Calculated properties

Q: What does GW (G₀W₀@PBEsol) give for zinc-blende cadmium(II) selenide [F-43m, no. 216]?
A: The calculated band gap is 1.19 eV.
Measurements on it find a band gap of 1.7 eV (sphalerite, 300 K, direct).

Q: What does DFT-LDA give for tetragonal Cu4MnSe4 [I-42m, no. 121] (at a pressure of 4 GPa)?
A: The density of states N(E) averaged over approximately E_F ± 0.2 eV is 0.349 states/eV per atom, the near-E_F spin polarization is 92.99 % and the maximum site-projected spin moment is 3.087 μB.

Q: What does HSE06 hybrid DFT give for monoclinic Rb2NaRhI4Br2 [C2/m, no. 12]?
A: The calculated band gap is 2.26 eV.

Q: What does DFT (PBEsol) give for BaSc2Mg [Fm-3m]?
A: The C44 is 27.28 GPa, the orientationally averaged unscreened plasma frequency is 2.438 eV, the (ρλ)_avg over directions is 16.96 10⁻¹⁶ Ω m² and the Poisson's ratio ν_H in the Hill approximation is 0.338.

Q: What does HSE06 hybrid DFT give for NbV2Au9 [P-3m1]?
A: The heat of formation is -0.03 eV per atom.

Q: What does GFN1-xTB (tight binding) give for hexagonal titanium (Ti) [P6/mmm, no. 191] ([1-100] axis strained uniaxially by +2.4%)?
A: The lowest optical phonon frequency at Γ (imaginary shown as negative) is -44.58 cm⁻¹.

Task: estimate the EV93 result for PbGe2Br6 [C2/m].
Answer: calculated band gap 2.60 eV

Task: estimate the optPBE-vdW result for indium monoantimonide-IV [Cmcm, no. 63] ([100] axis strained uniaxially by +2.4%).
Answer: volume per atom 30.7 A^3/atom
In experiments on unstrained InSb (F-43m), the volume is 34.12 Å³/atom (diffraction).

Q: What does r2SCAN meta-GGA give for monoclinic MgV2F6 [C2/m, no. 12] (remark: not the ground state; doubtful: it includes the strain energy of another functional's geometry)?
A: The heat of formation is -3.18 eV per atom.

Q: What does r2SCAN meta-GGA give for cubic lithium tetrathioantimonate (Li3SbS4) [P-43m, no. 215] (+1% biaxial strain parallel to (001))?
A: The ε(0) is 6.6.

Task: estimate the r2SCAN meta-GGA result for tetragonal LaScS2 [P4/mmm, no. 123].
Answer: calculated band gap 0.00 eV

Q: What does DFT (PBEsol) give for monoclinic Zn2Cd2SeS2Te [Cm, no. 8]?
A: The heat of formation is -0.57 eV per atom.

Task: estimate the r2SCAN+SOC result for tetragonal LaCuP [I4_1md, no. 109].
Answer: heat of formation -1.12 eV per atom

Q: What does WC give for trigonal SnGeSi [P-3m1, no. 164]?
A: The density of states N(E) averaged over approximately E_F ± 0.2 eV is 0.050 states/eV per atom.

Task: estimate the HSE06 hybrid DFT result for cubic HfTaNbAu [F-43m, no. 216].
Answer: lowest optical phonon frequency at Γ (imaginary shown as negative) 120.4 cm⁻¹

Task: estimate the r2SCAN meta-GGA result for orthorhombic PbGe2Si5 [Pmm2, no. 25].
Answer: density 4.481 g/cm^3, nearest-neighbor distance averaged over all atoms 2.429 Å, a-axis lattice constant 3.995 Å, length of lattice vector b 4.000 Å, unit cell dimension c 11.43 Å and mean bond length between the Pb site and its 4 nearest neighbours 2.606 Å

Task: estimate the r2SCAN meta-GGA result for Ga4AlN4As [I-4m2] (at 5 GPa).
Answer: calculated band gap 0.00 eV

Q: What does HSE06 hybrid DFT give for rhombohedral KGdTe2 [R-3m, no. 166] ([0001] axis strained uniaxially by -0.8%)?
A: The lowest optical phonon frequency at Γ (imaginary shown as negative) is 86.38 cm⁻¹.

Q: What does HSE12+SOC give for cubic HgAl2 [Fm-3m, no. 225] (lattice fixed to that of AuAl2)?
A: The calculated band gap is 0.00 eV.

Q: What does BLYP give for tetragonal LaRuIrGa2 [I-4m2, no. 119]?
A: The volume per atom is 20.3 A^3/atom.

Task: estimate the rSCAN result for tetragonal TiMo2Cr [P4/mmm, no. 123] (remark: doubtful: it includes the strain energy of another functional's geometry).
Answer: heat of formation 0.04 eV per atom

Task: estimate the r2SCAN meta-GGA result for rhombohedral RbSbTe2 [R3m, no. 160].
Answer: orientationally averaged effective hole mass (harmonic average) 1.019 m₀

Task: estimate the MACE-MPA-0 (machine-learned potential) result for ZnInGaS4 [I-4].
Answer: volume per atom 23.3 A^3/atom

Q: What does DFT-LDA give for tetragonal Si2ClF5 [I4mm, no. 107] (remark: doubtful: it relaxed to a cell whose proportions differ from the given one's by over 8%; without LO-TO splitting)?
A: The maximum zone-center phonon frequency (no LO-TO splitting) is 870 cm⁻¹.

Task: estimate the r2SCAN meta-GGA result for orthorhombic ordered Hf0.5Zr0.5O2 [Cmmm, no. 65] (at a pressure of 9 GPa).
Answer: a-axis lattice constant 6.741 Å, length of lattice vector b 6.754 Å, unit cell dimension c 3.208 Å, density 7.587 g/cm^3, nearest-neighbor distance averaged over all atoms 2.057 Å and minimum first-shell distance around Hf 2.044 Å

Task: estimate the DFT (PBEsol) result for rhombohedral CaTaN2 [R-3m, no. 166].
Answer: bulk modulus K 214 GPa

Task: estimate the DFT (PBEsol) result for orthorhombic Mo2WSi6 [C222, no. 21].
Answer: heat of formation -0.52 eV per atom

Task: estimate the HSE06 hybrid DFT result for triclinic Ba2CaB2Se4O2 [P-1, no. 2].
Answer: calculated smallest valence-to-conduction band gap at the same k-point 3.625 eV

Q: What does HSE06+BSE give for tetragonal ordered Mg0.5Zn0.5O [P4/mmm, no. 123] ([110] axis strained uniaxially by -1.5%)?
A: The refractive index at 589 nm including excitonic effects is 2.030.

Task: estimate the GW (G₀W₀@PBEsol) result for hexagonal Ga2S3 [P61] (-1% biaxial strain in the (0001) plane).
Answer: calculated smallest valence-to-conduction band gap at the same k-point 3.054 eV
Experiment gives unstrained Ga2S3 (Cc) a band gap of 2.8 eV.

Q: What does DFT (PBEsol) give for orthorhombic Si2CGe [Pmm2, no. 25] ([010] axis strained uniaxially by -1.5%) (remark: doubtful: the k-mesh, or the interpolation on it, may be too coarse)?
A: The density of states N(E) averaged over approximately E_F ± 0.2 eV is 0.150 states/eV per atom, the mean Fermi velocity ⟨v_F⟩ is 4.636 10⁵ m/s, the orientationally averaged unscreened plasma frequency is 2.610 eV, the (ρλ)_avg over directions is 39.01 10⁻¹⁶ Ω m², the energy difference ΔE with respect to the unstrained lattice is 1.631 meV per atom and the uniaxial stress (+ tensile, − compressive) is -1.958 GPa.

Q: What does DFT (PBEsol) give for tetragonal MgPdGa [I4mm, no. 107]?
A: The lowest optical phonon frequency at Γ (imaginary shown as negative) is 142.2 cm⁻¹, the basal-plane ρ_e-ph at room temperature is 10.57 micro-ohm cm, the ρ_ph(300 K) along c is 13.56 micro-ohm cm, the electron-phonon interaction constant lambda is 0.330 and the electronic mean free path at room temperature is 10.93 nm.